DFT results

| Compound | Symmetry | Case | Functional | Volume [Å³/atom] | measured |
|---|---|---|---|---|---|
| orthorhombic Ba4Ni | Fdd2, no. 43 | - | MACE-MPA-0 (machine-learned potential) | 52.5 | - |
| wurtzite HgTe | P63mc | - | PET-OMat-S (machine-learned potential) | 37.0 | HgTe (F-43m): volume 34.01 Å³/atom (diffraction) |
| RbKH2I4 | I422 | +3% uniaxial strain along [100] | DFT-r2SCAN | 36.9 | - |
| PtN2 | Pa-3 | -1% biaxial strain in the (111) plane | PET-MAD-S 1.6 (machine-learned potential) | 9.3 | - |
| hexagonal ZrNi2Sb | P63/mmc, no. 194 | - | DFT-HSE06 | 15.6 | - |
| tetragonal YMgAsO | P4/nmm, no. 129 | - | DFT-r2SCAN | 18.4 | - |
| tetragonal Zr4RhCo | I422, no. 97 | - | PET-OMat-S (machine-learned potential) | 19.3 | - |
| hexagonal In4SnC2Se | P-6m2, no. 187 | - | optB86b-vdW | 19.3 | - |